Simulation summary

## AuRhS2 (R-3m)
DFT (r2SCAN) results
atomic volume: 19.0 A^3/atom

## MgHfPtZn (F-43m)
PET-OMat-S (machine-learned potential) results
aggregate compressional wave velocity V_P: 4.066 km s⁻¹
transverse wave speed c_T in a polycrystalline solid: 2.028 km s⁻¹
θ_D from the mean sound velocity: 262.5 K

## BiSbIn2S6 (Pm)
DFT (PBEsol) results
remark: doubtful
m_h* (harmonic average over directions): 0.852 m₀

## ordered Zr0.5Hf0.5Ir3 (P4/mmm)
PET-MAD-S 1.6 (machine-learned potential) results
remark: without LO-TO splitting
highest phonon wavenumber at q = 0 (without LO–TO splitting): 217 1/cm

## LaAu2GeSi (I4mm)
hybrid DFT (HSE06) results
near-Fermi-level density of states (DOS, window half-width ≈ 0.2 eV): 0.231 states/eV per atom
G_Hill: 52.92 GPa
Young's modulus E in the Hill approximation: 136.4 GPa
elastic stiffness constant C11: 179.1 GPa
elastic stiffness constant C12: 49.18 GPa
elastic stiffness constant C13: 86.77 GPa

## α-GaN
hybrid DFT (HSE06) results
atomic volume: 11.4 A^3/atom
measured: volume = 11.52 Å³/atom (diffraction)

## K6Hg3O (C2/m)
HSE03 results
theoretical VBM–CBM gap: 0.00 eV

## CuAl2AsSe2 (I-4m2)
PET-OMAD-S (machine-learned potential) results
elastic stiffness constant C44: 38.24 GPa
ν_VRH: 0.323
aggregate compressional wave velocity V_P: 4.909 km s⁻¹
transverse wave speed c_T in a polycrystalline solid: 2.510 km s⁻¹
θ_D from the mean sound velocity: 299.8 K

## ferroelectric LiTaO3 (R3c)
EV93 results
theoretical direct band gap: 4.140 eV
measured: smallest direct gap = 4.9 eV (298 K)

## IrPt (R-3m)
SevenNet-l3i5 (machine-learned potential) results
remark: without LO-TO splitting
highest phonon wavenumber at q = 0 (without LO–TO splitting): 187 1/cm

## Sc2ZrCu3 (P4/mmm)
HSEsol results
theoretical VBM–CBM gap: 0.00 eV

## InPOTeSe2 (P1)
DFT (r2SCAN) results
lowest ω_opt(Γ) (< 0 if imaginary): 43.78 1/cm
average high-frequency dielectric constant: 6.092
polarization-averaged long-wavelength refractive index: 2.468

## HgBiOSe (C2)
DFT (PBEsol) results
m_h* (harmonic average over directions): 0.923 m₀
G_Hill: 19.27 GPa
Young's modulus E in the Hill approximation: 48.81 GPa
ν_VRH: 0.267
aggregate compressional wave velocity V_P: 2.512 km s⁻¹

## Hf4Ga2CN (P-3m1)
PET-MAD-S 1.6 (machine-learned potential) results
lowest ω_opt(Γ) (< 0 if imaginary): 56.26 1/cm

## ZrTa2C (Cmmm), +2% biaxial strain in the (001) plane
vdW-DF-cx results
near-Fermi-level density of states (DOS, window half-width ≈ 0.2 eV): 0.541 states/eV per atom
average Fermi velocity: 3.462 10⁵ m/s
total energy per atom referenced to zero strain: 17.19 meV per atom
half-trace of the in-plane stress tensor (compression negative): 8.286 GPa

## pyrophyllite dehydroxylate (Al2Si4O11)
SevenNet-0+D3(BJ) (machine-learned potential) results
atomic volume: 13.1 A^3/atom
measured: volume = 13.02 Å³/atom (diffraction)

## GeBi2Te4 (R-3m), +1.5% uniaxial strain along [1-100], other dimensions held
GFN1-xTB (tight binding) results
lowest ω_opt(Γ) (< 0 if imaginary): -151.8 1/cm

## YZnBC (P4/nmm)
DFT (PBEsol) results
K_0: 129 GPa

## ordered CaS0.2Se0.8 (Immm)
DFT (r2SCAN) results
atomic volume: 25.5 A^3/atom

## MgIn2Se4 (R-3m)
PET-OMAD-S+D3(BJ) (machine-learned potential) results
formation energy from the elements: -0.68 eV per atom

## ZnLa2SiO6 (R-3)
LAK results
theoretical VBM–CBM gap: 4.84 eV

## SrAgPdSi2 (I-4m2)
DFT (LDA) results
near-Fermi-level density of states (DOS, window half-width ≈ 0.2 eV): 0.429 states/eV per atom

## CuCrO2 (Cmcm), -3% uniaxial strain along [100]
PET-OMat-S (machine-learned potential) results
atomic volume: 11.3 A^3/atom
measured: unstrained CuCrO2 (R-3m): volume = 10.91 Å³/atom (diffraction)

## W3Rh (Pm-3m)
AM05 results
near-Fermi-level density of states (DOS, window half-width ≈ 0.2 eV): 0.958 states/eV per atom
average Fermi velocity: 5.981 10⁵ m/s
G_Hill: 97.59 GPa
Young's modulus E in the Hill approximation: 266.0 GPa
elastic stiffness constant C11: 388.9 GPa
elastic stiffness constant C12: 290.4 GPa